First-principles data

Compound, Space group, System, experiment, Theory, Remark, Result
Mn4HgPb, P-6m2, -1.2% (10-10) biaxial strain, -, SevenNet-0 (machine-learned potential), -, volume 18.0 A^3/atom
ordered W0.25Mo0.75N, P3m1, "P3m1-ordered, unlike-pair fraction 6%", -, DFT (PBE), doubtful: it includes the strain energy of another functional's geometry, formation energy per atom -0.39 eV atom⁻¹
NiZn, R-3m, -, -, SevenNet-l3i5 (machine-learned potential), -, total energy with respect to the P4/mmm structure 103.8 meV/atom
CuAlCr4S8, F-43m, +0.75% (001) biaxial strain, -, DFT (PBE), without LO-TO splitting, maximum zone-center phonon frequency (no LO-TO splitting) 394 cm-1
W2MoO9, Cmmm, -0.75% uniaxial strain along [010], -, DFT (PBE), -, total energy per atom referenced to zero strain 1.027 meV/atom; uniaxial stress σ (positive in tension) -2.555 GPa
TlAlP2, R3m, -, -, DFT (PBEsol), -, lowest ω_opt(Γ) (< 0 if imaginary) 60.89 cm-1
NbMoCo6, P-6m2, -0.75% [0001] uniaxial strain, -, DFT (PBE), -, unit-cell edge length a 5.142 angstrom; cell parameter along the c axis 4.085 angstrom; crystallographic density D_x 9.631 g/cm3; avg. NN distance r_NN 2.489 angstrom; min. Co–1NN distance 2.438 angstrom; maximum first-shell bond length around cobalt 2.703 angstrom
Ta2O5 (tantalum(V) oxide), I4/mmm, -, Ta2O5 (Pmmm): volume 12.73 Å³/atom (diffraction), DFT (PBE), -, volume 19.2 A^3/atom
HfSi5Ge5C, Cm, -, -, DFT (PBEsol), -, crystallographic density D_x 4.754 g/cm3; avg. NN distance r_NN 2.249 angstrom; unit-cell edge length a 12.57 angstrom; cell length b 3.889 angstrom; cell parameter along the c axis 10.91 angstrom; β (conventional cell) 114.7 °
W2MoS6, -, "sheet, -1% biaxial strain in its plane", -, DFT (PBEsol), doubtful, electron band mass 0.73 m_0
RbTaO3 (rubidium tantalate), Amm2, -, -, HSE06 hybrid DFT, -, computed direct band gap 4.475 eV
YScAlN3, P3m1, "biaxially strained by -2.4% in the (10-10) plane, cell otherwise fixed", -, DFT (PBEsol), doubtful: the gap is so narrow that the bands may be crossed or inverted, computed direct band gap 1.255 eV